crystal & space group & system & method & remark & result & lab value \\
\hline
NiAs-type ScTe & - & - & HSE06 hybrid DFT & doubtful & ⟨v_F⟩ 4.719 10⁵ m/s & - \\
AsNO & P32 & on the lattice of PNO & DFT (PBEsol) & - & lowest Γ-point phonon frequency excluding acoustic modes (imaginary reported as negative) 134.9 1/cm; mean electronic dielectric constant ε_∞ 4.856; mean long-wavelength refractive index 2.204; optical birefringence (extraordinary minus ordinary) 0.060 & - \\
c-BAs & - & +1.5% uniaxial strain along [001] & DFT-LDA & without LO-TO splitting & highest-frequency Γ mode without LO–TO splitting 698 1/cm & unstrained BAs (zinc blende, F-43m): highest zone-centre phonon 697.7 cm⁻¹ (single crystal, Raman spectroscopy) \\
W3VCN & Imm2 & -3% biaxial strain in the (010) plane & r²SCAN+rVV10 & - & average DOS within approximately ±0.2 eV of the Fermi level 0.363 states/eV per atom & - \\
Co2CuAl & Fm-3m & on the lattice of Rh2CuAl & DFT (PBEsol) & - & total magnetic moment per atom 0.3 μB/atom & - \\
Ti2InAl & I-4m2 & - & r2SCAN meta-GGA & - & ρλ perpendicular to the c-axis 37.46 10⁻¹⁶ Ω m²; ρλ along the c-axis 20.13 10⁻¹⁶ Ω m² & - \\
BaSnF4 & Amm2 & on the lattice of BaGeF4 & DD-r²SCANH & - & calculated smallest direct gap 7.142 eV & - \\
WRu3 & P63/mmc & - & SevenNet-l3i5 (machine-learned potential) & without LO-TO splitting & highest-frequency Γ mode without LO–TO splitting 219 1/cm & - \\
NaAgSe & Cmme & - & DFT (PBEsol) & - & average electron effective mass 0.38 mₑ & - \\
KBO2 & I-42d & - & r2SCAN meta-GGA & - & volume 10 Å3/atom & KBO2 (R-3c): volume 14.37 Å³/atom (diffraction) \\
Ba2PtAu & Amm2 & at 6 GPa & r2SCAN meta-GGA & - & average DOS within approximately ±0.2 eV of the Fermi level 0.532 states/eV per atom; ⟨v_F⟩ 5.463 10⁵ m/s & - \\
ScRhH6 & R-3m & - & PET-OMAD-S (machine-learned potential) & - & Voigt–Reuss–Hill shear modulus 61.90 GPa; VRH-averaged elastic modulus E 150.2 GPa; c11 220.4 GPa; c12 36.61 GPa; c13 14.08 GPa; c33 217.8 GPa & - \\
PtGe2 & Fm-3m & - & HSE06 hybrid DFT & - & bulk elastic modulus 132 GPa & - \\
TaMoSi2As2 & P4mm & - & HSE06 hybrid DFT & - & calculated E_gap 0.0 eV & - \\
LiZn2AlO4 & I-42m & - & AFQMC & - & E_coh 4.708 eV per atom & - \\
zinc-blende SiGe & F-43m & - & PET-OMat-S (machine-learned potential) & - & volume 22 Å3/atom & - \\
In2N & R-3m & - & r²SCAN+D3(BJ) & without LO-TO splitting & highest-frequency Γ mode without LO–TO splitting 319 1/cm & - \\
RhNi4Al5 & P4/mmm & - & DFT (PBEsol) & - & ρ(300 K) 8 μΩ cm & - \\
BaLa2ZnO5 & I4/mcm & - & r2SCAN meta-GGA & - & volume 15 Å3/atom & volume 15.38 Å³/atom (diffraction) \\
AgAlSiSe4 & I-4 & +1% uniaxial strain along [001] & DFT (PBEsol) & - & volume 24 Å3/atom & - \\
Rb2HfCl4Br2 & I4/m & - & r²SCAN+D3(BJ)-ATM & - & formation energy from the elements -2.3 eV per atom & - \\
B4PAsSb2 & Amm2 & - & r2SCAN meta-GGA & - & average electron effective mass 0.32 mₑ & - \\
Ag2HgGeS2Te2 & Fmm2 & - & DFT-LDA & - & formation energy from the elements -0.1 eV per atom & - \\
Rb4H3I & Pm-3m & - & DFT-LDA & - & S-wave velocity of the polycrystalline material 1.650 km s⁻¹; Debye temperature from elastic constants 168.3 K & - \\